Computed values

LaNiGa [P21/c, #14] by r2SCAN → volume 21 Å³/atom; vs lab value: volume 20.64 Å³/atom (diffraction)
Mn6Co5Ga [P3m1, #156] by r2SCAN → magnetic moment per atom 1.5 Bohr magnetons per atom
tetraarsenic tetraselenide (As4Se4) [P21/c, #14], (011) facet by r2SCAN+rVV10 → surface energy σ 0.2 J/m2
Ca2TiO4 [I4/mmm], (110) surface by r2SCAN → surface energy σ 0.9 J/m2